Calculated properties

crystal, symmetry, functional, computed E_gap [eV], experiment
Rb2Li2PtSe3, Immm, hybrid DFT (HSE06), 1.9, -
CoLi₂SiO₄, I-4, r2SCAN+U, 3.8, -
Cs2CuInCl6, Fm-3m, r2SCAN+rVV10, 0.1, -
LuSeBr, Pmmn, DD-RSH-CAM with spin-orbit coupling, 3.7, -
sulvanite NbCu₃Te₄, P-43m, r2SCAN+rVV10, 1.1, -
scheelite-type ZrGeO₄, -, hybrid DFT (HSE06), 5.8, -
RbH₂SBr, Pmma, hybrid DFT (HSE06), 5.3, -
FeMgF₆, P-1, r2SCAN+U, 0.7, -
BiLiP₂O₇, P1, DD-r2SCANH with spin-orbit coupling, 6.6, -
monoclinic CdO₂H₂, -, hybrid DFT (HSE06), 3.5, "CdO2H2 (P-3m1): band gap 4.45 eV (nanostructure, 40 nm, optical absorption)"
Ti₂SrBaO₆, Fm-3m, hybrid DFT (HSE06), 3.3, "Ba0.5Sr0.5TiO3 (alloy, Pm-3m): optical gap 3.2 eV (film, spin-coated at 8000 rpm on Si(100), annealed 850 C, reflectance Tauc plot)"
BeH₂B₂O₅, C2, DFT (r2SCAN), 8.2, -